Experimentally, Sr3Fe2O5Cl2 (I4/mmm) has a Néel temperature of 590 K (by neutron diffraction, on a powder). r2SCAN linear response, Monte Carlo gives Sr3Fe2O5Cl2 [I4/mmm] a T_N (linear response) of 552 K.

r2SCAN predicts that Sc2MnAl3 [R-3m] has a formation energy per atom of -0.50 eV atom⁻¹.

As measured, HfSiO4 (I41/amd) has a volume of 10.73 Å³/atom (diffraction). PBE predicts that scheelite-type hafnium(IV) silicate has an atomic volume of 10.0 Å³ per atom.

r2SCAN gives KTlAlF5 [P-6m2] a net magnetic moment μ of 0.00 μB/atom.

r2SCAN+U predicts that Ca3Mn2Ge3O12 garnet [I41/a] has a net magnetic moment μ of 0.00 μB/atom.

r2SCAN+rVV10 predicts that Ba2Gd2Sn3Te8 [P2] has a density of 5.99 g/cm3 and an atomisation energy per atom of 4.04 eV atom⁻¹.

r2SCAN predicts that U3Ir4Ge4 [P-4m2] has an atomic volume of 19.3 Å³ per atom.

DFT (HSE06) gives FeSnO2F2 [Pmn21] (start: HSE06) an energy gap E_g of the HSE06 starting point for one-shot GW of 1.32 eV.

r2SCAN gives Na3TaTe4 [P-43m] a calculated E_g^dir of 2.37 eV.

r2SCAN+U gives NaFe11O16 [P2/m] an atomic volume of 10.7 Å³ per atom.

r2SCAN predicts that Ba5Bi2O9(O2) [Amm2] has a density of 6.90 g/cm3, a decomposition energy ΔE_d (compound minus competing phases) of 53 meV atom⁻¹ and an atomisation energy per atom of 4.64 eV atom⁻¹.

r2SCAN+rVV10 gives TlRe3Te4Cl2 [P-1] a density of 8.21 g/cm3, a decomposition energy ΔE_d (compound minus competing phases) of 17 meV atom⁻¹ and an atomisation energy per atom of 4.38 eV atom⁻¹.

r2SCAN+U+V (U and V by linear response) gives Al2Cr2S5 [P1] (element: Cr) a largest atomic magnetic moment from r²SCAN+U+V of 3.51 Bohr magnetons.

vdW-DF-cx gives Ba2SrI6 [P-3] a net magnetic moment μ of 0.00 μB/atom.

r2SCAN+rVV10 predicts that NaInTe2 [I-42d] has a shear elastic modulus of 5 GPa and a Young's modulus E of 14 GPa.

PBEsol, harmonic gives NaLiLu2O4 [R3m] (element: Lu) a PBEsol frequency of the lowest zone-center optical mode (imaginary given as negative) of 37 cm-1, a highest Γ-point phonon frequency without LO-TO splitting (PBEsol) of 694 cm-1, a lowest phonon frequency at cell-doubling q-points (PBEsol, negative if imaginary) of 20 cm-1, a PBEsol frequency of the most unstable phonon mode (negative, or 0 if no mode is unstable) of 0 cm-1, an upper edge of the PBEsol phonon spectrum of 738 cm-1 and a centroid of the PBEsol phonon density of states of 296 cm-1.

r2SCAN gives TiNbSe2 [P-3m1] a net magnetic moment μ of 0.00 μB/atom.

r2SCAN+rVV10 predicts that TlNO3 [Pnma] has a bulk elastic modulus of 27 GPa.

r2SCAN gives Li3EuAg2 [P6/mmm] a net magnetic moment μ of 1.25 μB/atom.

r2SCAN predicts that Cs2Os2O9 [Cm] has a formation energy per atom of -1.30 eV atom⁻¹.

r2SCAN predicts that NaRuO3 [Im-3] has a formation energy per atom of -1.37 eV atom⁻¹.

r2SCANh gives Ba4HfTi3O12 [Cm] a net magnetic moment μ of 0.00 μB/atom.

HSE06 predicts that CoAu3Cl6 [C2/m] has a calculated E_g^dir of 2.01 eV.

r2SCAN predicts that TaNbCN [R3m] has a bulk elastic modulus of 315 GPa.